First-principles data

formula  symmetry  system  method  remark  result  observed
RbBF₄ (rubidium fluoroborate)  P4̄3m  -  DFT-r2SCAN  -  volume 16.0 Å³/atom  RbBF4 (Pnma): volume = 15.61 Å³/atom (diffraction)
ZrSnSb  Pnma  -  DFT-PBEsol  -  formation energy -0.54 eV/atom  -
defect chalcopyrite CdGa2Te4  I-4  -  the Wannier-Mott model (on r²SCAN's masses and permittivity)  by the Wannier-Mott model  theoretical binding energy of the exciton that the optical gap counts 0.02 eV  -
ε-zinc(II) hydroxide  -  -  DFT-HSE06  -  theoretical least direct gap 4.91 eV  -
LaAu  Fm3̄m  -  DFT-PBE  -  volume 30.5 Å³/atom  -
Br/3C-SiC(111) (Si face, ε = −2%)  -  -  DFT-PBEsol  -  grafting energy 0.329 eV per site  -
B1 barium monoxide  -  -  DFT-r2SCAN  -  density 5.98 g/cm³; cohesive energy 5.20 eV/atom  density = 5.992 g/cm³ (rock salt, 298 K, X-ray density), cohesive energy = 241 kcal/mol (298 K)
hexagonal zinc telluride  P6₃mc  -  r²SCAN+D4  -  magnetic moment 0.00 μB/atom  -
gamma′-Ni3Al  Pm-3m  (100) surface  DFT-PBE  -  surface energy 2.16 J/m2  -
InTiO₂(AsO₄)  P1̄  -  DFT-r2SCAN  -  magnetic moment 0.00 μB/atom  -
NdTmS3  Cmcm  -  DFT-r2SCAN  -  volume 23.3 Å³/atom  -
ThFeH₆  R3̄m  -  DFT-r2SCAN  -  magnetic moment 0.00 μB/atom  -
NaSr₃SbO₆  R3̄c  -  DFT-r2SCAN  -  density 5.23 g/cm³; energy above competing phases -73 meV/atom; cohesive energy 4.95 eV/atom  -
Si: silicon with 2 Si and 1 Sn added, structure 14bd44  -  -  Ours   (PBEsol)  -  energy from the start -0.61 eV  -
Na4SnS4  P-421c  -  DFT-HSE06  -  theoretical band gap 3.21 eV  Na4SnS4 (tetragonal, second modification): band gap = 3.25 eV
ZrCuAuSn  P6₃mc  -  DFT-r2SCAN  -  magnetic moment 0.00 μB/atom  -
4H-SiC with the addition of 2 O and 1 H (structure 263493)  -  -  Ours   (PBEsol)  -  energy from the start -1.06 eV  -
Σ5(210) grain boundary of copper doped with two boron atoms  -  -  Ours   (PBE)  -  work of separation 2.79 J/m²; segregation energy -1.27 eV per solute; boundary expansion 0.556 Å  -
Ca₂CuNiN₂  P4₂/mnm  -  DFT-r2SCAN  -  volume 14.9 Å³/atom  -
Zr2SiAs3  Pmc21  -  DFT-r2SCAN  -  volume 18.6 Å³/atom  -
Li₂SiO₃ (dilithium metasilicate)  C222₁  neutral Si vacancy  DFT-PBEsol  -  change of the net moment by a vacancy 0.00 μB  -
ZrIr₃Pt₂Al₂  P4/mmm  -  DFT-r2SCAN  -  magnetic moment 0.00 μB/atom  -
Tl₂C₂O₄ (thallium oxalate)  P2₁/c  -  r²SCAN+rVV10  -  density 6.76 g/cm³; energy above competing phases 39 meV/atom; cohesive energy 5.09 eV/atom  -
YPd₃H  Pm3̄m  -  r²SCAN+rVV10  -  density 9.71 g/cm³; cohesive energy 4.71 eV/atom; states at Fermi level 0.24 per eV per atom  -